Calculations on Na2N3I [P4/mbm] with revM06 yield a calculated lowest direct bandgap of 6.055 eV.
Calculations on SbNS₂F₆ [No. 12] with TASK yield a calculated lowest direct bandgap of 3.163 eV.
Calculations on AlGaInBAs₄ [No. 82] with PBE0 yield a calculated lowest direct bandgap of 2.266 eV.
With r2SCAN+SOC, we obtain for Ga₄InAs₂P₃ [No. 160] (in the InAl₄As₂P₃ lattice) a calculated lowest direct bandgap of 1.043 eV.
Calculations on Cd₅Se₃Te₂ [No. 44] (+1.6% biaxial strain parallel to (010)) with DD-r2SCANH+SOC yield a calculated lowest direct bandgap of 1.387 eV. Measurements on CdSe0.6Te0.4 (hexagonal, P63mc) find a band gap of 1.55 eV (film, optical absorption).
Calculations on GeSiC₂ [No. 160] (ε_[0001] = +0.5%, uniaxial) with B3LYP yield a calculated lowest direct bandgap of 3.615 eV.
With LDA, we obtain for In₃P₂As [No. 25] (remark: doubtful: the gap is so narrow that the bands may be crossed or inverted) a calculated lowest direct bandgap of 0.131 eV.
With BEEF-vdW, we obtain for Nb₂Pb₂O₇ [No. 36] a calculated lowest direct bandgap of 2.932 eV.
With HSE06, we obtain for SnGe3Si6 [Imm2] (+3% biaxial strain in the (100) plane, other dimensions held) a calculated lowest direct bandgap of 0.560 eV, a strain energy per atom of 24.41 meV atom⁻¹ and a half-trace of the in-plane stress tensor (compression negative) of 5.520 GPa.
Calculations on NaHTe [No. 11] with HSE06 yield a calculated lowest direct bandgap of 3.012 eV.
Calculations on InAl5As3P3 [P3m1] with HISS yield a calculated lowest direct bandgap of 2.479 eV and a hole eff. mass (directional harmonic avg.) of 0.313 m0.
With HSE06, we obtain for silicon [No. 12] (2 GPa) a calculated lowest direct bandgap of 1.120 eV. As measured, Si (diamond, Fd-3m) at ambient pressure has a smallest direct gap of 3.4 eV (approximate).